Simulation summary

Compound	Space group	System	lab value	Method	Electron affinity χ [eV]
CdGeI4	Pm	sheet, 2 layers	-	PBE+D3(BJ)	3.98
orthorhombic In3P2As	Imm2	(100)-oriented surface, 4.2-Å-thick slab	-	HSE06@PBE	3.37
monoclinic SnPtSe4	P21/m	free-standing 2D crystal, 2L	-	LDA	4.92
rhombohedral MgZnO2	R-3m	(11-20)-oriented surface, 9.1-Å-thick slab	-	LDA	4.28
trigonal CaGaGeH	P3m1	(11-20)-oriented surface, 4.2-Å-thick slab	-	optB86b-vdW	3.61
BaS2	Cmcm	(001) surface, 12.0 Å film	-	RPBE	2.78
wurtzite zinc monoxide	-	(10-10)-oriented surface, 5.7-Å-thick slab	electron affinity 4.6 eV ((10-10) face)	PBE	4.49
orthorhombic NaAlAsI	Fmmm	(110)-oriented surface, 11.7-Å-thick slab	-	LDA	3.84
hexagonal gallium monophosphide	-	(11-20)-oriented surface, 9.7-Å-thick slab	GaP (F-43m): electron affinity 3.8 eV	revPBE	3.79
2H-carborundum	-	(10-10)-oriented surface, H-terminated 8.0 Å slab	-	PBE+rVV10L	2.06
aluminium nitride	-	thin (110)-oriented layer, thickness ≈ 11 Å, B substituted for the outermost Al	-	rSCAN	5.06
NaSbO2	C2/c	(001) surface, 8.7 Å film	-	PBEsol	2.92